Computed values

We ran r2SCAN meta-GGA on Al₂SbAs (Cmmm) (SL with (m, n) = (3, 3)) and found that its median energy of optical excitations is 4.283 eV. When a nanosheet of InSb₂Se is calculated with DFT-LDA, the DOS within ~0.2 eV of E_F is 0.600 states/eV per atom. We ran r2SCAN meta-GGA on CdCaP (C2/m) and found that its cell volume per atom is 24.2 Å³/atom. When MoB (I41/amd) is measured, the formation enthalpy is -104 kJ/mol (at 298 K). When tetragonal molybdenum monoboride is calculated with HSE06 hybrid DFT (remark: doubtful: it includes the strain energy of another functional's geometry), the formation energy per atom is -0.55 eV/atom. We ran EAM (force field) on Al₂Ni₂Ti (R3m) and found that its elastic stiffness c44 is 31.53 GPa, its max. Γ phonon freq. (computed cell) is 285.6 cm-1, its ν_VRH is 0.325, its longitudinal sound velocity v_l (polycrystalline) is 5.242 km s⁻¹, its S-wave velocity of the polycrystalline material is 2.670 km s⁻¹ and its Debye temperature from elastic wave velocities is 362.9 K. Measurements on UAsSe (P4/nmm) find a saturation moment per atom of 0.43 μB (4.2 K, spontaneous moment from easy-axis magnetisation). When UAsSe (P4/nmm) is calculated with BEEF-vdW, the magnetic moment per atom is 0.84 Bohr magnetons per atom. We ran DFT (PBEsol) on SnNi₂Co₂U (Imm2) (SL with (m, n) = (1, 1)) and found that its DOS within ~0.4 eV of E_F is 1.505 states/eV per atom. We ran vdW-DF2 on BiCu₂Ba₂As (P-6m2) (SL with (m, n) = (1, 1)) and found that its DOS within ~0.4 eV of E_F is 0.235 states/eV per atom. When Zn₂SeS (P-4m2) (SL with (m, n) = (1, 1)) is calculated with Stillinger-Weber (force field), the cell volume per atom is 21.5 Å³/atom. When Al₂Pd₂Ca₂SiGe (Pm) (SL with (m, n) = (2, 2)) is calculated with r2SCAN meta-GGA, the formation energy per atom is -0.64 eV/atom. When ScSeF (P4/nmm) is calculated with DFT-LDA, the hole eff. mass (directional harmonic avg.) is 0.438 m_e. When Rb2CuAuC4 (P4/mmm) (2 + 2 superlattice) is calculated with r2SCAN meta-GGA (remark: doubtful: differences from other cells or methods may come from unequal k-meshes, smearings or other settings), the power reflection coefficient at 589 nm is 17.79 %, the n(589 nm) is 2.458 and the k (589 nm) is 0.012. We ran HSE06 hybrid DFT on NbTaK₂O₆ (R3m) (SL with (m, n) = (2, 2)) and found that its cell volume per atom is 12.8 Å³/atom. We ran DFT-LDA on Co₂Fe₃Mn₃ (Pmm2) (SL with (m, n) = (1, 1)) (remark: doubtful: the average over energy may be far from the value at the Fermi level itself, and can even change the other way) and found that its DOS within ~0.4 eV of E_F is 1.154 states/eV per atom. When BaHI (P4/nmm) is calculated with DFT-LDA, the hole eff. mass (directional harmonic avg.) is 0.639 m_e. When In2SeSH2 (P1) (1 + 1 superlattice) is calculated with DFT-LDA (remark: doubtful: it relaxed to a cell whose proportions differ from the given one's by over 8%), the hole eff. mass (directional harmonic avg.) is 1.019 m_e.